DFT results

MGGAC gives tetragonal Cd3SnTe4 (space group I-42m) a theoretical band gap of 1.26 eV.

HSE predicts that triclinic Ag2CdZn3Ga2S8 (space group P1) has a theoretical band gap of 2.70 eV.

HSE predicts that rock-salt CsI has a theoretical band gap of 4.98 eV. In the lab, CsI (Pm-3m) shows a band gap of 6.4 eV.

HSEsol gives Ti3Pt4 (space group I4/mmm) a theoretical band gap of 0.00 eV.

revTPSS predicts that trigonal SnGeSi (space group P3m1) ((0001) biaxial strain, ε = -1%) has a theoretical band gap of 0.00 eV.

HSE gives trigonal Sc3Y2GaN6 (space group P3m1) a theoretical band gap of 2.27 eV.

r2SCAN+rVV10 gives monoclinic ordered MnS0.75Se0.25 (space group Cm) (constrained to the Cd4S3Se lattice) a theoretical band gap of 0.94 eV.

HSE predicts that NbMoNiAl (space group F-43m) has a theoretical band gap of 0.00 eV.

LDA gives trigonal CaAu2AgZn2 (space group P-3m1) ((0001) biaxial strain, ε = -3%) a theoretical band gap of 0.00 eV.

CAM-B3LYP gives orthorhombic Al3PSb2 (space group Pmm2) (constrained to the Ga3PSb2 lattice) a theoretical band gap of 3.72 eV.

PBE0 gives Mg3BN3 (space group P4/mmm) (+3.6% shear strain between [110] and [001]) a theoretical band gap of 2.02 eV.

HSE predicts that orthorhombic Cs2PdH3Cl (space group Amm2) has a theoretical band gap of 3.57 eV.

r2SCAN+D3(BJ) predicts that wurtzite ZnSe (space group P6_3mc) has a theoretical band gap of 1.99 eV. Measurements on it find a band gap of 2.8 eV (wurtzite, 300 K, direct).

HSE predicts that trigonal MgCd5S2Te4 (space group P3m1) (1.5 GPa) has a theoretical band gap of 1.10 eV.

DD-r2SCANH gives cubic HfAuAl (space group F-43m) a theoretical band gap of 0.99 eV.

r2SCAN+rVV10 predicts that monoclinic TiVS3Se (space group Cm) has a theoretical band gap of 0.00 eV.

DD-r2SCANH gives Ag2SnF6 (space group P-31m) a theoretical band gap of 5.55 eV.

HSE predicts that trigonal In2GaAs3 (space group P3m1) has a theoretical band gap of 0.38 eV.

r²SCAN gives trigonal Mn2SnNi9 (space group P-3m1) a theoretical band gap of 0.00 eV.

HSE predicts that tetragonal Rb5NaS2Te (space group P4/mmm) has a theoretical band gap of 2.52 eV.

GLLB-SC predicts that rhombohedral BaTiO3 (16 GPa) has a theoretical band gap of 3.92 eV. Experiment gives BaTiO3 (P4mm) a band gap of 3.3 eV (n-type).

sX-LDA predicts that trigonal Ge2Si (space group P-3m1) has a theoretical band gap of 0.60 eV.

HSE gives rhombohedral Zr2Ir3Cd2 (space group R-3m) (uniaxially strained by +2.4% along [1-100]) a theoretical band gap of 0.00 eV.

HISS+SOC gives monoclinic HgGa2PbBr4 (space group C2/m) a theoretical band gap of 2.17 eV.

r2SCAN+D4 predicts that monoclinic Sb4O4SeS (space group Pm) has a theoretical band gap of 2.14 eV.

WC gives orthorhombic K2PdF3Cl (space group Amm2) a theoretical band gap of 1.31 eV.

HISS predicts that tetragonal Ir5Al4Ge (space group P4/mmm) (uniaxially strained by -2% along [110]) has a theoretical band gap of 0.00 eV.

r²SCAN gives rhombohedral LiLuC2O6 (space group R-3) (+2.4% strain along [0001], no Poisson relaxation) a theoretical band gap of 5.23 eV.

GGA-PBEsol predicts that rhombohedral In2Al5As4P3 (space group R3m) has a theoretical band gap of 0.87 eV.

HSE12s predicts that orthorhombic TiCuZnGa (space group Pmmm) has a theoretical band gap of 0.00 eV.

GW (G0W0 from PBEsol) gives rhombohedral ZnSiN2 (space group R-3m) (uniaxially strained by +2.4% along [0001]) a theoretical band gap of 3.42 eV.

LDA predicts that cubic Mg2Ge (remark: doubtful: the gap is so narrow that the bands may be crossed or inverted) has a theoretical band gap of 0.13 eV. Experimentally, it has a band gap of 0.54 eV (polycrystal).